First-principles data

crystal & space group & system & measured & theory & remark & result \\
\hline
Sb2WO6 & Aea2 & +4.5% (010) biaxial strain, out-of-plane dimension fixed & Sb2WO6 (P-1): band gap = 2.38 eV (nanostructure, UV-vis absorption edge of a suspension) & HSE06@PBE & - & calculated smallest direct gap 3.330 eV \\
ScIn3Cu4O8 & C2/m & - & - & DFT (LDA) & - & mean electron mass 0.52 m_e \\
Bi2PdPtY2 & R3m & - & - & SevenNet-0 (machine-learned potential) & - & volume 25.6 Å³/atom \\
TlSe-type InTlTe2 & - & - & volume = 32.28 Å³/atom (diffraction) & DFT-PBE & - & volume 34.7 Å³/atom \\
CuLiIBr & P3m1 & - & - & optB88-vdW & - & mean electron mass 0.23 m_e \\
Bi2NbTaO10 & Pm & - & - & DFT (r2SCAN) & - & energy of formation -1.79 eV/atom \\
matlockite-type SrFCl & P4/nmm & +2.4% (001) biaxial strain, out-of-plane dimension fixed & - & DFT-PBE & doubtful & hole mass (harmonic mean over directions) 1.690 m_e \\
TaLa3O7 & C2221 & - & - & r²SCAN+rVV10 & doubtful: it includes the strain energy of another functional's geometry & energy of formation -3.75 eV/atom \\
MnP-type PdSi & Pnma & - & formation enthalpy = -0.3 eV/atom & DFT (LDA) & - & energy of formation -0.62 eV/atom \\
HfSn3O8 & Cmmm & - & - & SCAN & - & hole mass (harmonic mean over directions) 0.988 m_e \\
Y2InN3 & P-3m1 & - & - & PET-OMat-S (machine-learned potential) & without LO-TO splitting & top optical phonon 552 cm-1 \\
CoNi4Si10 & C2/m & +1% biaxial strain in the (001) plane & - & MACE-MPA-0 (machine-learned potential) & - & energy relative to the unstrained cell 1.779 meV/atom; mean in-plane stress, positive in tension 2.119 GPa \\